DFT results

At the rigid-ion Morse (force field) level, rocksalt NiO (biaxially strained by +2% in the (001) plane) (remark: not the ground state) shows an average volume per atom of 9.4 Å³/atom. In experiments on unstrained NiO (Fm-3m), the volume is 9.08 Å³/atom (diffraction).